rocksalt lanthanum mononitride (Fm-3m), at 9 GPa by vdW-DF3-opt2 -> volume per atom 17 A^3/atom; vs expt.: LaN (Fm-3m) at ambient pressure: volume = 18.62 Å³/atom (diffraction)
Ag2TlCsBr4 (I222) by DFT-r2SCAN -> volume per atom 36 A^3/atom
PdRhTi6 (Pm-3) by MACE-MPA-0 (machine-learned potential) -> volume per atom 16 A^3/atom
TaMnIrNi (Pmmm) by PET-OMat-S (machine-learned potential) -> volume per atom 14 A^3/atom
CsCl-type CoSi (Pm-3m), spins alternating (110) planes by DFT-PBEsol -> volume per atom 10 A^3/atom
MgHg4S2Se3 (R3m) by BEEF-vdW -> volume per atom 29 A^3/atom
TaRuSi (Pnma) by DFT-PBEsol -> volume per atom 14 A^3/atom
CuKF6 (R-3) by PET-MAD-S 1.6 (machine-learned potential) -> volume per atom 14 A^3/atom
coronene (C24H12) by PET-OMAD-S+D3(BJ) (machine-learned potential) -> volume per atom 9 A^3/atom; vs expt.: volume = 9.92 Å³/atom (diffraction)
V6Ni3Pt (Amm2), at 8 GPa by DFT-r2SCAN -> volume per atom 12 A^3/atom
TaCrSr2O6 (Fm-3m), spins alternating (111) planes by DFT-r2SCAN -> volume per atom 12 A^3/atom
C16H4Cl4N4 (P-1), +1% biaxial strain in the (001) plane by r²SCAN+rVV10 -> volume per atom 12 A^3/atom; vs expt.: unstrained C16H4Cl4N4 (P-1): volume = 12.89 Å³/atom (296 K, diffraction)
SnMn8 (I4/mmm), +2% uniaxial strain along [001] by DFT-PBEsol -> volume per atom 11 A^3/atom
ZnHgSSe (P63mc) by DFT-r2SCAN -> volume per atom 24 A^3/atom
SnGeSSe3 (P21/m), +4.5% biaxial strain in the (100) plane by r²SCAN+D3(BJ) -> volume per atom 25 A^3/atom
sodium orthotantalate (I-42m) by MACE-MPA-0 (machine-learned potential) -> volume per atom 17 A^3/atom
Ag6CuSb2 (P-62m) by DFT-r2SCAN -> volume per atom 20 A^3/atom
carbon (R-3m), -1% uniaxial strain along [0001] by DFT (LDA) -> volume per atom 9 A^3/atom; vs expt.: unstrained C (Fd-3m): volume = 5.67 Å³/atom (303 K, diffraction)
Sn2Pb2SSe3 (P3m1) by DFT-r2SCAN -> volume per atom 35 A^3/atom
KInP2S7 (C2) by PET-OMat-S (machine-learned potential) -> volume per atom 27 A^3/atom; vs expt.: volume = 24.74 Å³/atom (diffraction)
C6H2B2Cl2Se4 (P-1), at 2 GPa by r²SCAN+D3(BJ) -> volume per atom 17 A^3/atom
B20 AlPt (P213), -0.8% uniaxial strain along [001] by PET-MAD-S 1.6 (machine-learned potential) -> volume per atom 15 A^3/atom
Sn2Pd2Sr (P4/nmm) by PET-MAD-S 1.6 (machine-learned potential) -> volume per atom 23 A^3/atom
SnTi3 (Pm-3m), +1.2% biaxial strain in the (110) plane by DFT-HSE06 -> volume per atom 18 A^3/atom
Sn2CrHf6 (P-62m), +3.6% biaxial strain in the (10-10) plane by DFT-r2SCAN -> volume per atom 22 A^3/atom
C14H10N4S4 (P-1), at 1 GPa by r²SCAN+D3(BJ) -> volume per atom 10 A^3/atom
In6AgBa (P4/mmm) by DFT-r2SCAN -> volume per atom 28 A^3/atom
yttrium monobismuthide (Pm-3m) by DFT-r2SCAN -> volume per atom 29 A^3/atom
Ti2TaO6 (P-31c) by DFT-r2SCAN -> volume per atom 11 A^3/atom
Sn6Au3Pd (P3m1) by DFT-r2SCAN -> volume per atom 24 A^3/atom
Al4Ga2N5As (P3m1) by PET-OMat-S (machine-learned potential) -> volume per atom 12 A^3/atom
C7H6N4O (P-1) by r²SCAN+D3(BJ) -> volume per atom 10 A^3/atom